DFT results

When VHf<sub>2</sub>NbC<sub>4</sub> [Pmmm] (-3% biaxial strain in the (001) plane) is calculated with PBEsol, the volume per atom is 10.7 A^3/atom.
We ran PBE on Hf<sub>2</sub>Ti<sub>2</sub>C<sub>3</sub>N [R3m] (at 6 GPa) and found that its volume per atom is 11.0 A^3/atom.
When GaAl<sub>2</sub>PAs<sub>2</sub> [P3m1] (at 3 GPa) is calculated with PBEsol, the volume per atom is 21.2 A^3/atom.
We ran r2SCAN on W2MoSe9 [P-3m1] and found that its volume per atom is 29.7 A^3/atom.
We ran SevenNet-0 (machine-learned potential) on HfZr<sub>2</sub>N<sub>3</sub> [P-3m1] and found that its volume per atom is 12.1 A^3/atom.
We ran PBEsol on CoNi2Ge6 [I4/mmm] and found that its volume per atom is 14.9 A^3/atom.
Experiment gives unstrained Ge3Bi2Te6 (R3m) a volume of 28.37 Å³/atom (diffraction). We ran rev-vdW-DF2 on Ge<sub>3</sub>Bi<sub>2</sub>Te<sub>6</sub> [R3m] (-0.8% biaxial strain in the (0001) plane) and found that its volume per atom is 30.5 A^3/atom.
When Ge3Sn [P-3m1] (+0.8% biaxial strain in the (0001) plane) is calculated with SevenNet-l3i5 (machine-learned potential), the volume per atom is 26.9 A^3/atom.
We ran PBEsol on SnSi5C4Ge2 [P3m1] and found that its volume per atom is 14.2 A^3/atom.
We ran PBE+U on Rb<sub>2</sub>SrV<sub>2</sub>O<sub>7</sub> [I4/mmm] and found that its volume per atom is 14.1 A^3/atom.
When BaSrZr2O6 [P4/mmm] (+3.6% biaxial strain in the (001) plane) is calculated with r2SCAN, the volume per atom is 15.4 A^3/atom.
Experiment gives PbSb2O6 (P-31m) a volume of 14.54 Å³/atom (diffraction). We ran revPBE on PbSb2O6 [P-31m] and found that its volume per atom is 15.5 A^3/atom.
We ran PBE on Co<sub>2</sub>Au<sub>3</sub> [R-3m] and found that its volume per atom is 15.5 A^3/atom.
We ran PET-OMat-S (machine-learned potential) on CdHgZnSe<sub>3</sub> [Imm2] and found that its volume per atom is 28.0 A^3/atom.
As measured, HgS (F-43m) has a volume of 25.05 Å³/atom (diffraction). We ran PBEsol on zinc-blende mercury(II) sulfide (remark: doubtful) and found that its volume per atom is 25.6 A^3/atom.
We ran MACE-MPA-0 (machine-learned potential) on Hf<sub>2</sub>TiO<sub>6</sub> [Immm] (at 2 GPa) and found that its volume per atom is 10.3 A^3/atom.
When BeGa2O4 [P21/m] (+2.4% biaxial strain in the (001) plane) is calculated with PET-OMat-S+D3(BJ) (machine-learned potential), the volume per atom is 11.7 A^3/atom.
When Co<sub>5</sub>PdNi [Cm] (+1% biaxial strain in the (001) plane) is calculated with EAM (force field), the volume per atom is 11.8 A^3/atom.
We ran r2SCAN on Pb<sub>3</sub>ZrNb<sub>2</sub>O<sub>9</sub> [P4/mmm] (+1% biaxial strain in the (001) plane) and found that its volume per atom is 13.9 A^3/atom.
When In<sub>3</sub>Ga<sub>2</sub>As<sub>5</sub> [R3m] is calculated with r2SCAN, the volume per atom is 26.2 A^3/atom.
We ran PBEsol+D3(BJ) on Ga<sub>4</sub>TeSe<sub>2</sub>S [P3m1] and found that its volume per atom is 23.8 A^3/atom.
Measurements on unstrained NiO (Fm-3m) find a volume of 9.11 Å³/atom (diffraction). When nickelous oxide [Fm-3m] (+1.2% biaxial strain in the (001) plane) is calculated with MACE-MPA-0 (machine-learned potential) (remark: not the ground state), the volume per atom is 9.7 A^3/atom.
We ran r2SCAN on Cd3SSeTe [P3m1] and found that its volume per atom is 23.8 A^3/atom.
In experiments on PtSe2 (P-3m1) at ambient pressure, the volume is 20.18 Å³/atom (diffraction). We ran PBE+D3(BJ) on 1T-platinum(IV) selenide [P-3m1] (at 1 GPa) and found that its volume per atom is 19.4 A^3/atom.
We ran r²SCAN+D3(BJ)-ATM on Lu<sub>2</sub>Zr<sub>2</sub>O<sub>7</sub> pyrochlore and found that its volume per atom is 12.7 A^3/atom.
We ran optB88-vdW on Hf<sub>2</sub>TiS<sub>3</sub>Se<sub>3</sub> [P3m1] and found that its volume per atom is 22.8 A^3/atom.
When MgCdSSe [P3m1] (+2.4% biaxial strain in the (10-10) plane) is calculated with PET-OMAD-S (machine-learned potential), the volume per atom is 25.9 A^3/atom.
When In (I4/mmm) is measured, the volume is 26.14 Å³/atom (diffraction). When fcc indium metal is calculated with CHGNet 0.3.0 (machine-learned potential), the volume per atom is 27.7 A^3/atom.
We ran CHGNet 0.3.0 (machine-learned potential) on Ti<sub>3</sub>VO<sub>6</sub> [R3] and found that its volume per atom is 10.7 A^3/atom.
We ran SevenNet-l3i5 (machine-learned potential) on Ge<sub>7</sub>C [P-43m] and found that its volume per atom is 21.0 A^3/atom.
When Ta<sub>2</sub>NbW<sub>2</sub>C<sub>5</sub> [R-3m] (at 2.5 GPa) is calculated with PBEsol, the volume per atom is 10.6 A^3/atom.
We ran PBEsol on TaNb2C3 [P-6m2] and found that its volume per atom is 12.9 A^3/atom.